Calculated properties

lead monosulfide (PbS) in P2_1/m was studied in hybrid DFT (HSE06), where its computed band gap equals 0.98 eV. As measured, PbS (NaCl type, Fm-3m) has a band gap of 0.42 eV (300 K, direct).
Within hybrid DFT (HSE06), AgNi2La2 in P4/mbm is found to have a computed band gap of 0.00 eV.
the Ti2HfSi2 (101) surface in P4/mbm (t_film = 10.5 Å) was studied in DFT (r2SCAN), where its computed band gap equals 0.00 eV.
Within rVV10, ordered NbMo0.5W0.5Se4 in Pmm2 is found to have a computed band gap of 0.00 eV.
SrMg5In6 in Cmmm was studied in DFT-LDA, where its computed band gap equals 0.00 eV.
A (101) slab of Ga2CuTe4 (around 10 Å in thickness, indices relative to the ordered structure's axes) was studied in AM05, where its computed band gap equals 0.00 eV.
monoclinic copper germanium sulphide in Cc was studied in DFT (PBEsol) (remark: doubtful: the gap is so narrow that the bands may be crossed or inverted), where its computed band gap equals 0.13 eV. As measured, it has a band gap of 1.65 eV (powder, 295 K, quantum-efficiency edge).
Within r2SCAN+D4, the Rb2TeCl2Br4 (101) surface in I4/m (t_film = 18.3 Å) is found to have a computed band gap of 2.42 eV.
Within hybrid DFT (HSE06), Zn2HgBe3Te6 in Cm is found to have a computed band gap of 1.55 eV.
the ordered Hg0.8Zn0.2S (100) surface in I-4m2 (t_film = 8.1 Å) was studied in hybrid DFT (HSE06), where its computed band gap equals 1.75 eV.
Within hybrid DFT (HSE06), the (10-10) surface of Hf3RhCo2Al3 in P-62m (17.8 Å film) is found to have a computed band gap of 0.00 eV.
Within hybrid DFT (HSE06), ZnHg2Te3 in Cmc21 is found to have a computed band gap of 0.65 eV.
Bi5Au3Sb in P31m was studied in hybrid DFT (HSE06), where its computed band gap equals 0.00 eV.
ordered Cs0.25Rb0.75Hg in P1 was studied in DFT (PBEsol), where its computed band gap equals 0.00 eV.
Within DFT-LDA, a (111)-oriented surface of vacancy-ordered double perovskite cesium hexachlorotellurate(IV) (t_film = 12.0 Å) is found to have a computed band gap of 2.65 eV. Measurements on bulk Cs2TeCl6 (Fm-3m) find an optical gap of 2.51 eV (powder, optical absorption edge).
Within hybrid DFT (HSE06), the (11-20) surface of Ru2CoNi in P-6m2 (5.2 Å film) is found to have a computed band gap of 0.00 eV.
the Mg3Ca (10-11) surface in P6_3/mmc (t_film = 15.7 Å) was studied in HISS, where its computed band gap equals 0.00 eV.
CoCu5Pd3 in Imm2 was studied in DFT (PBEsol), where its computed band gap equals 0.00 eV.
A (110) slab of Au2Nb3 (about 10 Å thick, with vanadium in place of the outermost niobium) was studied in hybrid DFT (HSE06), where its computed band gap equals 0.00 eV.
Within hybrid DFT (HSE06), the (001) surface of BaTiO3 in C2/c (11.9 Å film) is found to have a computed band gap of 5.35 eV. Experimentally, BaTiO3 (P4mm) has a band gap of 3.3 eV (n-type).
Within hybrid DFT (HSE06), the Bi2PtNi (11-20) surface in P-3m1 (t_film = 8.5 Å) is found to have a computed band gap of 0.00 eV.
Within hybrid DFT (HSE06), a (001) slab of NbTi2Ge6 (~14 Å thick ({0001} of the parent hexagonal lattice)) is found to have a computed band gap of 0.00 eV.
the Al3AgNi2 (11-20) surface in P3m1 (t_film = 6.9 Å) was studied in hybrid DFT (HSE06), where its computed band gap equals 0.00 eV.
the NiLaSiN (100) surface in P4/nmm (t_film = 7.6 Å) was studied in DFT (r2SCAN), where its computed band gap equals 0.00 eV.